chalcopyrite copper gallium diselenide, at 3 GPa by HSE06 -> computed band gap 1.34 eV [expt.: CuGaSe2 (I-42d) at ambient pressure: band gap 1.68 eV (bulk)]
tetragonal lead titanate, (100) biaxial strain, ε∥ = +1.5%, ε⊥ = 0 by GW (G0W0 from PBE) -> computed band gap 3.47 eV
Ti4Al2CO (space group P-3m1) by TPSS -> computed band gap 0.00 eV
BaSc2NbO6 (space group R32) by r2SCAN -> computed band gap 0.00 eV
LuTiAl2O6 (space group P4/mmm), at 2.5 GPa by SCAN -> computed band gap 0.00 eV
wurtzite aluminum nitride (space group P63mc) by PBE -> computed band gap 4.18 eV [expt.: band gap 6.1 eV (wurtzite, 0 K)]
Mg2TiSnO6 (space group R3) by PBE -> computed band gap 3.22 eV
MoSTe, 2D slab, -1% equibiaxial in-plane strain by PBE+SOC -> computed band gap 1.11 eV
Al2O3 (space group R-3) by WC -> computed band gap 5.84 eV [expt.: Al2O3 (α, R-3c): band gap 8.7 eV (single crystal)]
Mo6GaAs (space group Pm-3) by revTPSS -> computed band gap 0.00 eV
MoSSe (space group P63mc) by r2SCAN -> computed band gap 0.78 eV [expt.: MoSSe (P3m1): optical gap 1.68 eV (film, 1 layer, photoluminescence)]
Li4SrSe2F2 (space group P4/mmm) by HSE06+D3(BJ) -> computed band gap 2.46 eV